Computed values

1. Lu2FeGa8 [P4/mmm]: GGA-PBE largest spin moment on one atom 0.940 μB
2. Ni15Al4Ge [P4/mmm]: GGA-PBEsol largest spin moment on one atom 0.243 μB
3. Na3CoNi4O8 [C2/m]: PBE+U largest spin moment on one atom 1.750 μB
4. ScFe₂Al₂O₇ [C2/c, No. 15]: PBE+U largest spin moment on one atom 4.030 μB
5. NaCoCl3 [Cmcm]: PBE+U largest spin moment on one atom 2.638 μB
6. Hf₂TiVN₄ [P2/m, No. 10]: HSEsol largest spin moment on one atom 1.804 μB
7. K₂Fe₂Nb₄O₁₃ [C2/m, No. 12]: PBE+U largest spin moment on one atom 3.740 μB
8. CaLaNi₂O₆ [Fm-3m, No. 225]: r²SCAN largest spin moment on one atom 0.672 μB
9. RbK₂MnF₇ [P4/mbm, No. 127]: r²SCAN largest spin moment on one atom 2.820 μB
10. MnGa4 [Im-3m]: GGA-PBE largest spin moment on one atom 1.214 μB; vs experimental value: ordered moment 0.8 μB (cubic PtHg4 type, for Mn, 1.5 K, neutron powder diffraction)
11. Fe2InO4 [R-3m], spins alternating (10-10) planes: GGA-PBE largest spin moment on one atom 3.626 μB
12. LiFeNbO₄ [Imma, No. 74], spin-polarized, FM: r²SCAN largest spin moment on one atom 3.736 μB
13. CdI2-type MnI₂, pressurized to 2 GPa: HSE06 (remark: not the ground state) largest spin moment on one atom 4.506 μB; vs experimental value: MnI2 (hexagonal, P-3m1) at ambient pressure: ordered moment 4.6 μB (for Mn, neutron diffraction)
14. NiZrO3 [R3c]: revPBE largest spin moment on one atom 1.470 μB
15. cubic perovskite KMnF₃ [Pm-3m, No. 221]: TPSS largest spin moment on one atom 4.473 μB; vs experimental value: ordered moment 5 μB (perovskite, for Mn)
16. LuNiGa [Pnma]: GGA-PBE largest spin moment on one atom 0.000 μB
17. Cr2O3 [R-3c], +1% biaxial strain in the (0001) plane: GGA-PBEsol largest spin moment on one atom 2.457 μB, energy relative to the unstrained cell 1.218 meV/atom, mean in-plane stress, positive in tension 2.359 GPa; vs experimental value: unstrained Cr2O3 (corundum, R-3c): ordered moment 2.8 μB (for Cr, neutron diffraction)
18. NiBr₂, two-dimensional (2D) nanosheet, uniaxial strain of +2% in the sheet plane, transverse to the shortest primitive vector, no Poisson relaxation: GGA-PBEsol largest spin moment on one atom 1.337 μB, energy relative to the unstrained cell 2.182 meV/atom, uniaxial stress, positive in tension 1.006 N/m
19. NiO [R-3m, No. 166]: PBE+U largest spin moment on one atom 1.751 μB; vs experimental value: ordered moment 1.8 μB (NaCl type, rhombohedrally distorted, for Ni)
20. MnS [R-3m, No. 166]: GGA-PBE largest spin moment on one atom 4.084 μB; vs experimental value: MnS (α, Fm-3m): ordered moment 5 μB (for Mn, 4.2 K)
21. BiFeVO₅ [P-1, No. 2]: PBE+U largest spin moment on one atom 3.740 μB
22. Lu₂Ni₂In [P4/mbm, No. 127]: GGA-PBE largest spin moment on one atom 0.000 μB
23. tetragonal BiFeO₃, biaxially strained by +1.5% in the (001) plane: rev-vdW-DF2 largest spin moment on one atom 3.671 μB, energy relative to the unstrained cell 3.399 meV/atom, mean in-plane stress, positive in tension 2.824 GPa; vs experimental value: BiFeO3 (R3c): ordered moment 3.9 μB (for Fe, give or take 0.2, including the spin that spreads onto neighbouring oxygen, at 5 K, by inelastic neutron scattering, on a single crystal)
24. SrAsFeReO₆ [R3, No. 146]: MS2 largest spin moment on one atom 3.660 μB
25. Bi₂FeAlO₆ [P4/mmm, No. 123], pressurized to 3 GPa: optB88-vdW (remark: doubtful) largest spin moment on one atom 1.372 μB
26. FeCl2 [C2/m], +0.5% uniaxial strain along [010]: rev-vdW-DF2 (remark: not the ground state) largest spin moment on one atom 3.444 μB; vs experimental value: unstrained FeCl2 (hexagonal, R-3m): ordered moment 4.4 μB (for Fe, neutron diffraction)
27. Co2Re2O7 [R-3m]: PBE+U largest spin moment on one atom 2.780 μB
28. MnO [R-3m, No. 166]: r²SCAN largest spin moment on one atom 4.445 μB; vs experimental value: ordered moment 4.7 μB (NaCl type, rhombohedrally distorted, for Mn)
29. murashkoite (FeP), biaxially strained by -0.5% in the (001) plane: GGA-PBE largest spin moment on one atom 0.661 μB, energy relative to the unstrained cell 0.741 meV/atom, mean in-plane stress, positive in tension -1.967 GPa; vs experimental value: unstrained FeP (Pnma): ordered moment 0.37 μB (for Fe, 4.2 K, Fe II site)
30. gamma′-Co₄N: HSEsol largest spin moment on one atom 1.971 μB; vs experimental value: Co4N (Pm-3m): ordered moment 1.75 μB (film, for Co, 17 K, polarised neutron reflectivity at 0.5 T)
31. Rb₂K₄Cr₂O₇ [P2₁/c, No. 14]: r²SCAN largest spin moment on one atom 1.790 μB
32. AgFeSbO₄ [P4₃22, No. 95]: PBE+U largest spin moment on one atom 3.740 μB